DFT results

Task: estimate the DFT (PBE) result for half-Heusler BiPdGd.
Answer: bulk modulus K 75 GPa

In the lab, Rh2CuS4 (Fd-3m) shows a = 9.72 Å (spinel).
Q: What does HSEsol give for thiospinel Rh2CuS4?
A: The a-axis lattice constant is 9.706 Å.

In experiments on Sn2Ga2S5 (Pna21), a = 12.41, b = 6.22, c = 10.88 Å (diffraction, on the paper's own axes).
Q: What does AM05 give for orthorhombic Sn2Ga2S5 (Pna2_1, no. 33)?
A: The a-axis lattice constant is 12.481 Å, the b-axis length is 6.285 Å and the lattice parameter c is 10.862 Å.

Experiment gives SrNa2GeS4 (R3c) a volume of 23.15 Å³/atom (296 K, diffraction).
Task: estimate the RPBE result for rhombohedral SrNa2GeS4 (R3c, no. 161).
Answer: average volume per atom 25.5 A^3/atom

In the lab, AgIO3 (Pca21) shows a volume of 15.94 Å³/atom (diffraction).
Task: estimate the LAK result for orthorhombic silver(I) iodate (AgIO3) (Pca2_1, no. 29).
Answer: average volume per atom 16.6 A^3/atom

Experimentally, CsGeI3 (R3m) has a band gap of 1.6 eV.
Task: estimate the HSE06 hybrid DFT result for rhombohedral cesium triiodogermanate (CsGeI3) (R3m, no. 160) (on the r2SCAN+rVV10 structure).
Answer: theoretical lowest direct bandgap 1.09 eV

Q: What does PBE+D3 give for zircon-type erbium vanadate?
A: The formation energy per atom is -3.07 eV atom⁻¹.

Experimentally, Y3Ga5O12 (Ia-3d) has a refractive index of 1.93 (single crystal, at 633 nm).
Q: What does r2SCAN with independent particles and HSE06's gap, at 589 nm give for Y3Ga5O12 (Ia-3d) (on the r2SCAN structure)?
A: The refractive index n is 1.92 and the Δn is 0.000.

Q: What does r2SCAN+rVV10 give for tetragonal cobalt(II) antimonate (CoSb2O6) (P4_2/mnm, no. 136) (remark: in its own antiferromagnetic order)?
A: The magnetic moment per atom is 0.00 μB/atom.

Task: estimate the rVV10 result for chalcopyrite copper thiogallate (I-42d, no. 122).
Answer: shear modulus (isotropic average) 34.1 GPa, polycrystalline Young's modulus E 88.8 GPa, isotropic Poisson's ratio 0.301, second-order elastic constant C11 102 GPa, second-order elastic constant C12 60.2 GPa and second-order elastic constant C13 60.7 GPa

Task: estimate the r2SCAN+rVV10 with independent particles and HSE06's gap, where absorption reaches 1 per μm result for blue vitriol (CuSO4·5H2O) (on the r2SCAN+rVV10 structure).
Answer: theoretical optical bandgap (E_g^opt) 4.58 eV

Measurements on CoB (Pnma) find a band gap of 0 eV (a metal, no gap).
Q: What does B3LYP give for orthorhombic cobalt monoboride (CoB) (Pnma, no. 62)?
A: The theoretical energy gap is 0.47 eV.

Task: estimate the r2SCAN+D3 result for rhombohedral dibismuth tritelluride (remark: the highest polar mode's).
Answer: long-wavelength transverse optical (TO) phonon frequency 136 cm-1

Experimentally, Bi2Mg2Ca (P-3m1) has a = 4.73, c = 7.68 Å (diffraction).
Task: estimate the PBE0 result for trigonal Bi2Mg2Ca (P-3m1, no. 164).
Answer: a-axis lattice constant 4.754 Å and lattice parameter c 7.697 Å

Measurements on AlP (F-43m) find a zone-centre TO phonon of 54.5 meV, or 440 cm⁻¹ (zincblende).
Q: What does r2SCAN+rVV10 give for cubic aluminum monophosphide?
A: The long-wavelength transverse optical (TO) phonon frequency is 442 cm-1.

Q: What does r2SCAN0 give for cryolite-type potassium hexafluoroyttrate (P2_1/c, no. 14) (remark: the highest polar mode's)?
A: The long-wavelength transverse optical (TO) phonon frequency is 423 cm-1.